Formula; Space group; Case; Method; Remark; Result; experiment
tetragonal strontium titanium trioxide; I4/mcm, tetragonal; substitutional Li impurity at the Ti site (Li_Ti), 1 of 8 replaced; hybrid DFT (HSE06); -; "calculated maximum gap around the Fermi energy 2.665 eV; calculated energy separation between the highest filled and lowest empty states 0.000 eV; net spin magnetic moment per cell 3 μB; highest spin magnetic moment among all atomic sites 0.337 μB"; SrTiO3 (perovskite, I4/mcm): band gap = 3.25 eV (single crystal, 8 K, time-gated photoluminescence)
Hg₂Zn₃S₅(1 0 0) slab; Imm2, orthorhombic; 3.9 Å slab; r2SCAN+rVV10; doubtful: it includes the strain energy of another functional's geometry; E_surf 0.43 J m-2; -
Pt3S2Se2Te2; P3m1; As substituting for S (site 2 of 2), 1 in 8; optB88-vdW; doubtful: it includes the strain energy of another functional's geometry; ΔE_sub 0.20 eV; -
RhCoZnAl; F4̄3m, cubic; -; DFT (r2SCAN); -; electronic density of states near the Fermi level (within about 0.4 eV) 0.458 states/eV per atom; -
Pb₃ZnSTe₃; Amm2, orthorhombic; -; GAM; doubtful: it relaxed to a cell whose proportions differ from the given one's by over 8%; mean atomic volume 37.0 Å3/atom; -
CaPd2In7; I4/mmm; neutral In-on-Pd antisite, 30-atom cell; DFT (r2SCAN); -; electronic density of states near the Fermi level (within about 0.4 eV) 0.326 states/eV per atom; -
Ti₃Ru(0 1 0) slab; Cmcm, orthorhombic; 13.3 Å slab; DFT (r2SCAN); -; E_surf 2.06 J m-2; -
thallous triiodide(0 0 1) slab; Pnma, orthorhombic; 14.4 Å slab; hybrid DFT (HSE06); -; calculated smallest valence-to-conduction band gap at the same k-point 2.742 eV; -
SrCo₂Ga₂(1 0 0) slab; P4/nmm, tetragonal; 6.2 Å slab; PBEsol+DMFT; -; "maximum PM-phase persistent d-shell moment 0.633 μB; largest instantaneous d-shell magnetic moment 1.502 μB; QP mass enhancement 1.705"; -
SrAgCu; I-4m2; (100) surface, 4.3 Å film; hybrid DFT (HSE06); -; work function 3.24 eV; -
SnGe₆Si; Cm, monoclinic; neutral vacant Si site (Va_Si) (next to 4 Ge), simulation box of 48 atoms; GFN1-xTB (tight binding); doubtful: a label or description may not fit the structure that was computed; electronic density of states near the Fermi level (within about 0.4 eV) 0.216 states/eV per atom; -
V₅W₁₁; P4/mmm, tetragonal; neutral vacant W site (Va_W) (site 4 of 4), simulation box of 32 atoms; r2SCAN+SOC; -; electronic density of states near the Fermi level (within about 0.4 eV) 0.626 states/eV per atom; -
W₂Mo₉(0 0 1) slab; C2/m, monoclinic; 10.9 Å slab; DFT (LDA); doubtful: it includes the strain energy of another functional's geometry; E_surf 3.89 J m-2; -
CaTiIr₂Ge; I4̄m2, tetragonal; -; DFT (PBEsol); -; calculated bandgap 0.00 eV; -
Ge₃S₂I₂; C2/m, monoclinic; 2D sheet, 1 monolayer; rVV10; -; average electron effective mass 0.19 m₀; -
Ba₆Sr₈Ni; R3̄, rhombohedral; -; MACE-MPA-0 (machine-learned potential); -; incompressibility 12 GPa; -